Experimentally, SrSe (Fm-3m) has a bulk modulus of 43 GPa (NaCl type, mean cation polyhedral modulus, equals crystal's by symmetry). With HSEsol, we obtain for B1 strontium selenide a bulk modulus of 47 GPa. With vdW-DF-cx, we obtain for Cu$_4$KAsS$_4$ in No. 4 a calculated least direct gap of 1.15 eV. Measurements on Sb2S3 (Pnma) find a static permittivity of 180 (stibnite, along c, 298 K, at 1 kHz). Calculations on stibnite Sb2S3 in Pnma with r2SCAN+D4 yield a static dielectric constant of 66.3. In the lab, Pd3Fe (Pm-3m) shows a saturation moment per atom of 1.06 μB (Cu3Au type, 300 K). Calculations on L12 Pd$_3$Fe with r2SCANh yield a magnetic moment of 1.16 μB/atom. With r2SCAN+D3, we obtain for monazite cerium(III) phosphate a magnetic moment of 0.17 μB/atom. Calculations on α-AlCe$_3$ with PBE yield a magnetic moment of 0.34 μB/atom. Experiment gives TlSbS2 (P-1) a band gap of 1.67 eV (direct). With G₀W₀@r2SCAN, we obtain for triclinic thallium antimony sulfide (cell and ions relaxed in r2SCAN+rVV10) a calculated band gap of 2.18 eV. With HSE06+D3, we obtain for GdK$_3$F$_6$ in No. 14 a formation energy of -3.47 eV/atom. Experimentally, TlBr (Pm-3m) has an electronic permittivity of 5.4 (square of refractive index). Calculations on CsCl-type thallium(I) bromide in No. 221 with HSE06+D3 yield an electronic permittivity of 5.62. Experiment gives AlZr3 (Pm-3m) a volume of 21.18 Å³/atom (diffraction). With rVV10, we obtain for L12 AlZr$_3$ a volume of 21.3 Å³/atom. With r2SCANh, we obtain for chalcopyrite lithium indium telluride in No. 122 a volume of 33.1 Å³/atom. Calculations on LiZnPO4 in Cc with r²SCAN yield a lattice constant a of 17.239 Å, a lattice constant b of 9.734 Å, a lattice constant c of 17.083 Å and a cell angle β of 111.02 degrees. Measurements on Cr7C3 (Pnma) find a formation enthalpy of -149.2 kJ/mol (298 K, adiabatic oxygen combustion calorimetry). Calculations on heptachromium tricarbide (Cr$_7$C$_3$) in No. 62 with vdW-DF3-opt2 yield a formation energy of -0.16 eV/atom. In the lab, Na3Sb (P63/mmc) shows a band gap of 1.1 eV (hexagonal, Na3As type, n-type). With G₀W₀@r2SCAN, plus r2SCAN's shift by spin-orbit coupling, we obtain for hexagonal sodium antimonide in No. 194 (cell and ions relaxed in r2SCAN+rVV10) a calculated least direct gap of 1.32 eV. When MgWO4 (P2/c) is measured, the volume is 11.00 Å³/atom (diffraction). With PBE, we obtain for huanzalaite (magnesium tungstate) a volume of 11.3 Å³/atom. Experiment gives BaZrO3 (Pm-3m) a band gap of 5.3 eV (cubic perovskite). Calculations on cubic perovskite barium zirconate with vdW-DF2 yield a calculated band gap of 3.20 eV. In the lab, Li4GeS4 (Pnma) shows a band gap of 4.13 eV (orthorhombic). With LC-ωPBE, we obtain for thio-LISICON Li$_4$GeS$_4$ (using the r²SCAN-relaxed structure) a calculated least direct gap of 8.63 eV. As measured, TlCl (Pm-3m) has a formation enthalpy of -204 kJ/mol (CsCl type). Calculations on thallium(I) chloride (TlCl) in No. 221 with optB88-vdW yield a formation energy of -1.19 eV/atom. Calculations on cubic double perovskite barium magnesium tungstate (using the r²SCAN-relaxed structure) with HSE06 with spin-orbit coupling yield a calculated band gap of 4.32 eV. When SnAu (P63/mmc) is measured, the volume is 22.35 Å³/atom (diffraction). Calculations on δ-SnAu in No. 194 with PET-OMat (a learned potential that was trained on PBE), at its own relaxed structure and not DFT's yield a volume of 23.9 Å³/atom. In the lab, TeO2 (P41212) shows a smallest direct gap of 3.79 eV (alpha-TeO2 (paratellurite), powder, diffuse reflectance spectroscopy). Calculations on alpha-tellurium dioxide in No. 92 (using the r²SCAN-relaxed structure) with DD-r2SCANH with spin-orbit coupling yield a calculated least direct gap of 4.76 eV. In experiments on SnS2 (P-3m1), the highest zone-centre phonon is 339 cm⁻¹ (single crystal, room-temperature far-infrared reflectivity). Calculations on 2H-SnS2 in P-3m1 with HSE06+D3 (remark: without LO-TO splitting) yield a highest zone-center phonon of 355 cm-1. Experiment gives Pb5(PO4)3Cl (P63/m) a = 9.97, c = 7.32 Å (apatite). Calculations on lead chlorapatite (Pb$_5$(PO$_4$)$_3$Cl) with HSE06 yield a lattice constant a of 10.118 Å and a lattice constant c of 7.337 Å. Calculations on β-silver molybdate with RPBE (remark: the highest polar mode's) yield a TO phonon at Γ of 738 cm⁻¹.